Calculated properties

1. Nb1 Zn2 in #227: DFT (PBE) atomic volume 15.1 Å^3/atom [measured: Nb1 Zn2 (P63/mmc): volume = 15.02 Å³/atom (diffraction)]
2. silicon (Si) in #217, pressure: 0.5 GPa: SCC-DFTB (tight binding) atomic volume 22.2 Å^3/atom [measured: Si (Fd-3m) at ambient pressure: volume = 20.02 Å³/atom (298 K, diffraction)]